Computed values

BaZnGa (C2/m, #12) by HSE06 hybrid DFT (remark: doubtful: it relaxed to a cell whose proportions differ from the given one's by over 8%) → cell volume per atom 27 Å3/atom
FeCo2PdN (P4/mmm) by r2SCAN meta-GGA → unit cell dimension a 3.767 Å, lattice parameter c 3.887 Å, density 8.853 g/cc, mean NN distance 2.052 Å
SrGeN2 (I-42d) by PET-OMat-S+D3(BJ) (machine-learned potential) → lowest zone-centre optic mode frequency (negative when imaginary) 121.1 1/cm
SrAuSi (P6_3/mmc, #194) by PET-OMat-S (machine-learned potential) → lowest zone-centre optic mode frequency (negative when imaginary) 48.61 1/cm
WMnMoAl (F-43m), on the lattice of WMnFeAl by SCAN → computed band-gap energy 0.0 eV
W3Pd (Pm-3n, #223) by rSCAN → cell volume per atom 16 Å3/atom
Ti3RuCd2 (P4/mmm, #123) by r2SCAN meta-GGA → electronic density of states near the Fermi level (within about 0.4 eV) 0.720 states/eV per atom, spin polarization near EF -5.24 %, largest atomic spin magnetic moment 0.987 μ_B
Bi2AsP5S12 (Pm, #6) by r2SCAN+D3(BJ) → formation energy -0.2 eV per atom
Ga5AlN6 (Cmmm, #65), ε_biax = -1% in the (001) plane by DFT (PBEsol) → cell volume per atom 9 Å3/atom
ZrTaGa4Al6 (I-42m, #121) by r2SCAN meta-GGA → cell volume per atom 17 Å3/atom
Cd4BeSe2Te3 (Imm2, #44) by r2SCAN meta-GGA → electron effective mass 0.12 m₀
CsYZnSe3 (Cmcm, #63), lattice fixed to that of CsYCdSe3 by r2SCAN50 → computed band-gap energy 5.7 eV; vs observed: unstrained CsYZnSe3 (Cmcm): band gap = 2.29 eV ((001) face, optical)